Simulation summary

## Ga4PAs3 in Pc, +2% biaxial strain in the (010) plane
PW91 results
remark: doubtful: the gap is so narrow that the bands may be crossed or inverted
calculated lowest direct band-gap energy E_dir: 0.054 eV
expt.: Ga4PAs3 (alloy, F-43m): band gap 1.72 eV (film, photoluminescence)

## In4GaYN6 in Cm
GW (G₀W₀@PBE) results
calculated lowest direct band-gap energy E_dir: 1.098 eV

## alpha-ZnP2 in P4_32_12
HSE06@PBE results
calculated lowest direct band-gap energy E_dir: 2.292 eV
expt.: smallest direct gap 2.46 eV (optical spectra)

## ordered ZnS0.5Se0.5 in P6_3mc, +2% equibiaxial strain in (0001)
PBE+D3(BJ) results
calculated lowest direct band-gap energy E_dir: 1.309 eV

## SrBaF4 in P4/mmm
HSE06@PBE results
calculated lowest direct band-gap energy E_dir: 8.634 eV

## HfSn3O8 in Pmmm, applied [100]–[001] shear of +1.5%
HSE06@PBE results
calculated lowest direct band-gap energy E_dir: 3.044 eV

## 3R-MoSe2 in R3m, -1% biaxial strain in the (0001) plane
LDA results
calculated lowest direct band-gap energy E_dir: 1.713 eV
expt.: unstrained MoSe2 (P63/mmc): smallest direct gap 1.54 eV (spectroscopic ellipsometry)

## MoSTe in R3m
HSEsol results
calculated lowest direct band-gap energy E_dir: 1.802 eV

## SnO2 in P4_2/mnm, using the RuO2 cell parameters
HSE results
calculated lowest direct band-gap energy E_dir: 4.433 eV
expt.: unstrained SnO2 (rutile, P42/mnm): band gap 3.7 eV

## KLiH2S2 in P-4m2, at 16 GPa
PBE0 results
calculated lowest direct band-gap energy E_dir: 3.731 eV

## Cs2SnGeBr6 in P4/mmm
PBEsol0 results
calculated lowest direct band-gap energy E_dir: 1.203 eV
expt.: Cs2SnGeBr6 (alloy, Pm-3m): band gap 1.9 eV (diffuse reflectance)

## 4H-GeC in P6_3mc, +1% equibiaxial strain in (0001)
LDA results
calculated lowest direct band-gap energy E_dir: 3.558 eV

## hexagonal La2O3 in P-3m1, -0.8% equibiaxial strain in (0001)
TPSS results
calculated lowest direct band-gap energy E_dir: 4.157 eV
expt.: La2O3 (C-form, Ia-3): optical gap 5.6 eV (film, onset of strong absorption, UV absorption edge)

## gamma-Si3N4 in Fd-3m
PBE0 results
calculated lowest direct band-gap energy E_dir: 5.535 eV
expt.: band gap 5.05 eV (γ, spinel)

## CaHgOS in P6_3mc, -1.6% equibiaxial strain in (0001)
HSE06@PBE results
calculated lowest direct band-gap energy E_dir: 1.717 eV

## TlCu3O2 in R-3m
r²SCAN results
remark: doubtful: the gap is so narrow that the bands may be crossed or inverted
calculated lowest direct band-gap energy E_dir: 0.856 eV